Task: estimate the r2SCAN+rVV10, harmonic result for Ag2CdSiTe4 in #121.
Answer: r2SCAN-calculated lowest optical vibrational frequency at Γ (minus sign for imaginary modes) 25 cm^-1, r2SCAN wavenumber of the highest optical mode at Γ excluding the non-analytical term 352 cm^-1, lowest r2SCAN phonon frequency at zone-boundary points q = G/2 (negative if imaginary) 17 cm^-1, frequency of the leading phonon instability in r²SCAN (negative, 0 if no mode is unstable) 0 cm^-1, highest phonon frequency calculated with r2SCAN 359 cm^-1 and centre of gravity of the r²SCAN vibrational density of states 125 cm^-1

Task: estimate the r2SCAN, harmonic result for MnFeNi2B3 in #62.
Answer: r2SCAN-calculated lowest optical vibrational frequency at Γ (minus sign for imaginary modes) 88 cm^-1, r2SCAN wavenumber of the highest optical mode at Γ excluding the non-analytical term 829 cm^-1, lowest r2SCAN phonon frequency at zone-boundary points q = G/2 (negative if imaginary) 52 cm^-1, frequency of the leading phonon instability in r²SCAN (negative, 0 if no mode is unstable) 0 cm^-1, highest phonon frequency calculated with r2SCAN 829 cm^-1 and centre of gravity of the r²SCAN vibrational density of states 364 cm^-1

Task: estimate the r2SCAN, harmonic result for TiNi8Ga3 in #10.
Answer: r2SCAN-calculated lowest optical vibrational frequency at Γ (minus sign for imaginary modes) 90 cm^-1, r2SCAN wavenumber of the highest optical mode at Γ excluding the non-analytical term 291 cm^-1, lowest r2SCAN phonon frequency at zone-boundary points q = G/2 (negative if imaginary) 49 cm^-1, frequency of the leading phonon instability in r²SCAN (negative, 0 if no mode is unstable) 0 cm^-1, highest phonon frequency calculated with r2SCAN 297 cm^-1 and centre of gravity of the r²SCAN vibrational density of states 195 cm^-1

Task: estimate the r2SCAN, harmonic result for CaCu2Ga in #194 (element: Ga).
Answer: r2SCAN-calculated lowest optical vibrational frequency at Γ (minus sign for imaginary modes) 47 cm^-1, r2SCAN wavenumber of the highest optical mode at Γ excluding the non-analytical term 238 cm^-1, lowest r2SCAN phonon frequency at zone-boundary points q = G/2 (negative if imaginary) 29 cm^-1, frequency of the leading phonon instability in r²SCAN (negative, 0 if no mode is unstable) 0 cm^-1, highest phonon frequency calculated with r2SCAN 263 cm^-1 and centre of gravity of the r²SCAN vibrational density of states 148 cm^-1

Q: What does r2SCAN, harmonic give for WB in Pnma?
A: The r2SCAN-calculated lowest optical vibrational frequency at Γ (minus sign for imaginary modes) is 95 cm^-1, the r2SCAN wavenumber of the highest optical mode at Γ excluding the non-analytical term is 695 cm^-1, the lowest r2SCAN phonon frequency at zone-boundary points q = G/2 (negative if imaginary) is 37 cm^-1, the frequency of the leading phonon instability in r²SCAN (negative, 0 if no mode is unstable) is 0 cm^-1, the highest phonon frequency calculated with r2SCAN is 710 cm^-1 and the centre of gravity of the r²SCAN vibrational density of states is 363 cm^-1.

Q: What does r2SCAN, harmonic give for ScTc2 in Fd-3m?
A: The r2SCAN-calculated lowest optical vibrational frequency at Γ (minus sign for imaginary modes) is 118 cm^-1, the r2SCAN wavenumber of the highest optical mode at Γ excluding the non-analytical term is 310 cm^-1, the lowest r2SCAN phonon frequency at zone-boundary points q = G/2 (negative if imaginary) is 70 cm^-1, the frequency of the leading phonon instability in r²SCAN (negative, 0 if no mode is unstable) is 0 cm^-1, the highest phonon frequency calculated with r2SCAN is 310 cm^-1 and the centre of gravity of the r²SCAN vibrational density of states is 171 cm^-1.

Task: estimate the harmonic phonons (r2SCAN, with PBEsol's Born charges) result for Li3O2 in #194 (element: O).
Answer: r2SCAN-calculated lowest optical vibrational frequency at Γ (minus sign for imaginary modes) 65 cm^-1, r2SCAN wavenumber of the highest optical mode at Γ excluding the non-analytical term 576 cm^-1, lowest r2SCAN phonon frequency at zone-boundary points q = G/2 (negative if imaginary) 45 cm^-1, highest phonon frequency calculated with r2SCAN 680 cm^-1, centre of gravity of the r²SCAN vibrational density of states 390 cm^-1 and r2SCAN ratio of the top to the bottom of the first phonon gap (1 if gapless) 1

Task: estimate the r2SCAN, harmonic result for delafossite CuCoO2 in R-3m (element: Cu).
Answer: r2SCAN-calculated lowest optical vibrational frequency at Γ (minus sign for imaginary modes) 145 cm^-1, r2SCAN wavenumber of the highest optical mode at Γ excluding the non-analytical term 721 cm^-1, lowest r2SCAN phonon frequency at zone-boundary points q = G/2 (negative if imaginary) 60 cm^-1, frequency of the leading phonon instability in r²SCAN (negative, 0 if no mode is unstable) 0 cm^-1, highest phonon frequency calculated with r2SCAN 743 cm^-1 and centre of gravity of the r²SCAN vibrational density of states 411 cm^-1

Q: What does r2SCAN, harmonic give for Zr4MoN2 in #139?
A: The r2SCAN-calculated lowest optical vibrational frequency at Γ (minus sign for imaginary modes) is 93 cm^-1, the r2SCAN wavenumber of the highest optical mode at Γ excluding the non-analytical term is 455 cm^-1, the lowest r2SCAN phonon frequency at zone-boundary points q = G/2 (negative if imaginary) is 37 cm^-1, the frequency of the leading phonon instability in r²SCAN (negative, 0 if no mode is unstable) is 0 cm^-1, the highest phonon frequency calculated with r2SCAN is 494 cm^-1 and the centre of gravity of the r²SCAN vibrational density of states is 252 cm^-1.

Q: What does r2SCAN, harmonic give for BaPbSi2O6 in #63?
A: The r2SCAN-calculated lowest optical vibrational frequency at Γ (minus sign for imaginary modes) is 51 cm^-1, the r2SCAN wavenumber of the highest optical mode at Γ excluding the non-analytical term is 1116 cm^-1, the lowest r2SCAN phonon frequency at zone-boundary points q = G/2 (negative if imaginary) is 17 cm^-1, the frequency of the leading phonon instability in r²SCAN (negative, 0 if no mode is unstable) is 0 cm^-1, the highest phonon frequency calculated with r2SCAN is 1160 cm^-1 and the centre of gravity of the r²SCAN vibrational density of states is 418 cm^-1.

In the lab, CaSO4 (Cmcm) shows a highest zone-centre phonon of 1160 cm⁻¹ (Raman).
Task: estimate the r2SCAN+rVV10, harmonic result for monazite-type calcium sulfate.
Answer: r2SCAN-calculated lowest optical vibrational frequency at Γ (minus sign for imaginary modes) 55 cm^-1, r2SCAN wavenumber of the highest optical mode at Γ excluding the non-analytical term 1195 cm^-1, lowest r2SCAN phonon frequency at zone-boundary points q = G/2 (negative if imaginary) 26 cm^-1, frequency of the leading phonon instability in r²SCAN (negative, 0 if no mode is unstable) 0 cm^-1, highest phonon frequency calculated with r2SCAN 1238 cm^-1 and centre of gravity of the r²SCAN vibrational density of states 485 cm^-1

Task: estimate the r2SCAN+rVV10, harmonic result for Sn3IrF3 in #167 (element: Sn).
Answer: r2SCAN-calculated lowest optical vibrational frequency at Γ (minus sign for imaginary modes) -76 cm^-1, r2SCAN wavenumber of the highest optical mode at Γ excluding the non-analytical term 264 cm^-1, lowest r2SCAN phonon frequency at zone-boundary points q = G/2 (negative if imaginary) -54 cm^-1, frequency of the leading phonon instability in r²SCAN (negative, 0 if no mode is unstable) -76 cm^-1 and highest phonon frequency calculated with r2SCAN 322 cm^-1

Q: What does r2SCAN, harmonic give for Cu3SeS2 in #44?
A: The r2SCAN-calculated lowest optical vibrational frequency at Γ (minus sign for imaginary modes) is 71 cm^-1, the r2SCAN wavenumber of the highest optical mode at Γ excluding the non-analytical term is 317 cm^-1, the lowest r2SCAN phonon frequency at zone-boundary points q = G/2 (negative if imaginary) is 39 cm^-1, the frequency of the leading phonon instability in r²SCAN (negative, 0 if no mode is unstable) is 0 cm^-1, the highest phonon frequency calculated with r2SCAN is 321 cm^-1 and the centre of gravity of the r²SCAN vibrational density of states is 184 cm^-1.

Task: estimate the r2SCAN, harmonic result for Hf2ReB2 in #127.
Answer: r2SCAN-calculated lowest optical vibrational frequency at Γ (minus sign for imaginary modes) 118 cm^-1, r2SCAN wavenumber of the highest optical mode at Γ excluding the non-analytical term 630 cm^-1, lowest r2SCAN phonon frequency at zone-boundary points q = G/2 (negative if imaginary) 88 cm^-1, frequency of the leading phonon instability in r²SCAN (negative, 0 if no mode is unstable) 0 cm^-1, highest phonon frequency calculated with r2SCAN 630 cm^-1 and centre of gravity of the r²SCAN vibrational density of states 309 cm^-1

Task: estimate the r2SCAN+rVV10, harmonic result for PbGeTe2 in #160.
Answer: r2SCAN-calculated lowest optical vibrational frequency at Γ (minus sign for imaginary modes) 38 cm^-1, r2SCAN wavenumber of the highest optical mode at Γ excluding the non-analytical term 146 cm^-1, lowest r2SCAN phonon frequency at zone-boundary points q = G/2 (negative if imaginary) 32 cm^-1, frequency of the leading phonon instability in r²SCAN (negative, 0 if no mode is unstable) 0 cm^-1, highest phonon frequency calculated with r2SCAN 159 cm^-1 and centre of gravity of the r²SCAN vibrational density of states 82 cm^-1

When SiO2 (rutile (stishovite), P42/mnm) is measured, the highest zone-centre phonon is 967 cm⁻¹ (Raman scattering).
Task: estimate the r2SCAN, harmonic result for SiO2 in Ia-3d.
Answer: r2SCAN-calculated lowest optical vibrational frequency at Γ (minus sign for imaginary modes) 67 cm^-1, r2SCAN wavenumber of the highest optical mode at Γ excluding the non-analytical term 1219 cm^-1, lowest r2SCAN phonon frequency at zone-boundary points q = G/2 (negative if imaginary) 26 cm^-1, frequency of the leading phonon instability in r²SCAN (negative, 0 if no mode is unstable) 0 cm^-1, highest phonon frequency calculated with r2SCAN 1247 cm^-1 and centre of gravity of the r²SCAN vibrational density of states 564 cm^-1

Q: What does r2SCAN, harmonic give for LiBa2Mg2Ga5N8 in #10?
A: The r2SCAN-calculated lowest optical vibrational frequency at Γ (minus sign for imaginary modes) is 53 cm^-1, the r2SCAN wavenumber of the highest optical mode at Γ excluding the non-analytical term is 780 cm^-1, the lowest r2SCAN phonon frequency at zone-boundary points q = G/2 (negative if imaginary) is 29 cm^-1, the frequency of the leading phonon instability in r²SCAN (negative, 0 if no mode is unstable) is 0 cm^-1, the highest phonon frequency calculated with r2SCAN is 802 cm^-1 and the centre of gravity of the r²SCAN vibrational density of states is 350 cm^-1.

Task: estimate the r2SCAN, harmonic result for MgO2 (magnesium peroxide) in #58.
Answer: r2SCAN-calculated lowest optical vibrational frequency at Γ (minus sign for imaginary modes) 186 cm^-1, r2SCAN wavenumber of the highest optical mode at Γ excluding the non-analytical term 929 cm^-1, lowest r2SCAN phonon frequency at zone-boundary points q = G/2 (negative if imaginary) 135 cm^-1, frequency of the leading phonon instability in r²SCAN (negative, 0 if no mode is unstable) 0 cm^-1, highest phonon frequency calculated with r2SCAN 931 cm^-1 and centre of gravity of the r²SCAN vibrational density of states 421 cm^-1

Task: estimate the r2SCAN, harmonic result for Pd2B in #60.
Answer: r2SCAN-calculated lowest optical vibrational frequency at Γ (minus sign for imaginary modes) 68 cm^-1, r2SCAN wavenumber of the highest optical mode at Γ excluding the non-analytical term 642 cm^-1, lowest r2SCAN phonon frequency at zone-boundary points q = G/2 (negative if imaginary) 54 cm^-1, frequency of the leading phonon instability in r²SCAN (negative, 0 if no mode is unstable) 0 cm^-1, highest phonon frequency calculated with r2SCAN 642 cm^-1 and centre of gravity of the r²SCAN vibrational density of states 259 cm^-1

Task: estimate the r2SCAN, harmonic result for ScHfN2 in #123 (element: Hf).
Answer: r2SCAN-calculated lowest optical vibrational frequency at Γ (minus sign for imaginary modes) 227 cm^-1, r2SCAN wavenumber of the highest optical mode at Γ excluding the non-analytical term 513 cm^-1, lowest r2SCAN phonon frequency at zone-boundary points q = G/2 (negative if imaginary) 113 cm^-1, frequency of the leading phonon instability in r²SCAN (negative, 0 if no mode is unstable) 0 cm^-1, highest phonon frequency calculated with r2SCAN 604 cm^-1 and centre of gravity of the r²SCAN vibrational density of states 361 cm^-1

Task: estimate the harmonic phonons (r2SCAN, with PBEsol+U's Born charges) result for Li2NiIn2O5 in C2/c.
Answer: r2SCAN-calculated lowest optical vibrational frequency at Γ (minus sign for imaginary modes) 93 cm^-1, r2SCAN wavenumber of the highest optical mode at Γ excluding the non-analytical term 651 cm^-1, lowest r2SCAN phonon frequency at zone-boundary points q = G/2 (negative if imaginary) 64 cm^-1, frequency of the leading phonon instability in r²SCAN (negative, 0 if no mode is unstable) 0 cm^-1, highest phonon frequency calculated with r2SCAN 660 cm^-1 and centre of gravity of the r²SCAN vibrational density of states 313 cm^-1

Q: What does r2SCAN, harmonic give for BaPt3Zn2 in P6/mmm?
A: The r2SCAN-calculated lowest optical vibrational frequency at Γ (minus sign for imaginary modes) is 56 cm^-1, the r2SCAN wavenumber of the highest optical mode at Γ excluding the non-analytical term is 236 cm^-1, the lowest r2SCAN phonon frequency at zone-boundary points q = G/2 (negative if imaginary) is 48 cm^-1, the frequency of the leading phonon instability in r²SCAN (negative, 0 if no mode is unstable) is 0 cm^-1, the highest phonon frequency calculated with r2SCAN is 249 cm^-1 and the centre of gravity of the r²SCAN vibrational density of states is 122 cm^-1.

Q: What does r2SCAN, harmonic give for Ba2Sc2O4(CO3) in P-3m1?
A: The r2SCAN-calculated lowest optical vibrational frequency at Γ (minus sign for imaginary modes) is -120 cm^-1, the r2SCAN wavenumber of the highest optical mode at Γ excluding the non-analytical term is 1445 cm^-1, the lowest r2SCAN phonon frequency at zone-boundary points q = G/2 (negative if imaginary) is -120 cm^-1, the frequency of the leading phonon instability in r²SCAN (negative, 0 if no mode is unstable) is -120 cm^-1 and the highest phonon frequency calculated with r2SCAN is 1511 cm^-1.

Task: estimate the r2SCAN, harmonic result for Ag2BeSiO4 in #1 (element: Ag).
Answer: r2SCAN-calculated lowest optical vibrational frequency at Γ (minus sign for imaginary modes) 52 cm^-1, r2SCAN wavenumber of the highest optical mode at Γ excluding the non-analytical term 977 cm^-1, lowest r2SCAN phonon frequency at zone-boundary points q = G/2 (negative if imaginary) 40 cm^-1, frequency of the leading phonon instability in r²SCAN (negative, 0 if no mode is unstable) 0 cm^-1, highest phonon frequency calculated with r2SCAN 998 cm^-1 and centre of gravity of the r²SCAN vibrational density of states 413 cm^-1

Task: estimate the r2SCAN+rVV10, harmonic result for KAgSe2 in #127 (element: Ag).
Answer: r2SCAN-calculated lowest optical vibrational frequency at Γ (minus sign for imaginary modes) 26 cm^-1, r2SCAN wavenumber of the highest optical mode at Γ excluding the non-analytical term 242 cm^-1, lowest r2SCAN phonon frequency at zone-boundary points q = G/2 (negative if imaginary) 25 cm^-1, frequency of the leading phonon instability in r²SCAN (negative, 0 if no mode is unstable) 0 cm^-1, highest phonon frequency calculated with r2SCAN 254 cm^-1 and centre of gravity of the r²SCAN vibrational density of states 125 cm^-1

Task: estimate the r2SCAN, harmonic result for Li5Ge3Sb in #38.
Answer: r2SCAN-calculated lowest optical vibrational frequency at Γ (minus sign for imaginary modes) -99 cm^-1, r2SCAN wavenumber of the highest optical mode at Γ excluding the non-analytical term 477 cm^-1, lowest r2SCAN phonon frequency at zone-boundary points q = G/2 (negative if imaginary) -129 cm^-1, frequency of the leading phonon instability in r²SCAN (negative, 0 if no mode is unstable) -129 cm^-1 and highest phonon frequency calculated with r2SCAN 478 cm^-1

Q: What does r2SCAN+rVV10, harmonic give for Bi2O3 (bismuth oxide) in #227?
A: The r2SCAN-calculated lowest optical vibrational frequency at Γ (minus sign for imaginary modes) is 37 cm^-1, the r2SCAN wavenumber of the highest optical mode at Γ excluding the non-analytical term is 635 cm^-1, the lowest r2SCAN phonon frequency at zone-boundary points q = G/2 (negative if imaginary) is 34 cm^-1, the frequency of the leading phonon instability in r²SCAN (negative, 0 if no mode is unstable) is 0 cm^-1, the highest phonon frequency calculated with r2SCAN is 705 cm^-1 and the centre of gravity of the r²SCAN vibrational density of states is 269 cm^-1.

Task: estimate the r2SCAN+rVV10, harmonic result for TlSb2O6 in #162.
Answer: r2SCAN-calculated lowest optical vibrational frequency at Γ (minus sign for imaginary modes) 91 cm^-1, r2SCAN wavenumber of the highest optical mode at Γ excluding the non-analytical term 650 cm^-1, lowest r2SCAN phonon frequency at zone-boundary points q = G/2 (negative if imaginary) -210 cm^-1, frequency of the leading phonon instability in r²SCAN (negative, 0 if no mode is unstable) -210 cm^-1 and highest phonon frequency calculated with r2SCAN 657 cm^-1

Q: What does r2SCAN, harmonic give for PtZrO4 in Cmmm?
A: The r2SCAN-calculated lowest optical vibrational frequency at Γ (minus sign for imaginary modes) is 117 cm^-1, the r2SCAN wavenumber of the highest optical mode at Γ excluding the non-analytical term is 783 cm^-1, the lowest r2SCAN phonon frequency at zone-boundary points q = G/2 (negative if imaginary) is -91 cm^-1, the frequency of the leading phonon instability in r²SCAN (negative, 0 if no mode is unstable) is -91 cm^-1 and the highest phonon frequency calculated with r2SCAN is 799 cm^-1.

Q: What does r2SCAN, harmonic give for CaPrNiAlO6 in #146 (element: Ni)?
A: The r2SCAN-calculated lowest optical vibrational frequency at Γ (minus sign for imaginary modes) is 67 cm^-1, the r2SCAN wavenumber of the highest optical mode at Γ excluding the non-analytical term is 752 cm^-1, the lowest r2SCAN phonon frequency at zone-boundary points q = G/2 (negative if imaginary) is 84 cm^-1, the frequency of the leading phonon instability in r²SCAN (negative, 0 if no mode is unstable) is 0 cm^-1, the highest phonon frequency calculated with r2SCAN is 762 cm^-1 and the centre of gravity of the r²SCAN vibrational density of states is 365 cm^-1.

Q: What does r2SCAN+rVV10, harmonic give for PdAs2Te2 in #166?
A: The r2SCAN-calculated lowest optical vibrational frequency at Γ (minus sign for imaginary modes) is 57 cm^-1, the r2SCAN wavenumber of the highest optical mode at Γ excluding the non-analytical term is 219 cm^-1, the lowest r2SCAN phonon frequency at zone-boundary points q = G/2 (negative if imaginary) is 28 cm^-1, the frequency of the leading phonon instability in r²SCAN (negative, 0 if no mode is unstable) is 0 cm^-1, the highest phonon frequency calculated with r2SCAN is 224 cm^-1 and the centre of gravity of the r²SCAN vibrational density of states is 126 cm^-1.

Q: What does r2SCAN+rVV10, harmonic give for AgScS2 in #156 (element: Ag)?
A: The r2SCAN-calculated lowest optical vibrational frequency at Γ (minus sign for imaginary modes) is 49 cm^-1, the r2SCAN wavenumber of the highest optical mode at Γ excluding the non-analytical term is 364 cm^-1, the lowest r2SCAN phonon frequency at zone-boundary points q = G/2 (negative if imaginary) is 15 cm^-1, the frequency of the leading phonon instability in r²SCAN (negative, 0 if no mode is unstable) is 0 cm^-1, the highest phonon frequency calculated with r2SCAN is 394 cm^-1 and the centre of gravity of the r²SCAN vibrational density of states is 186 cm^-1.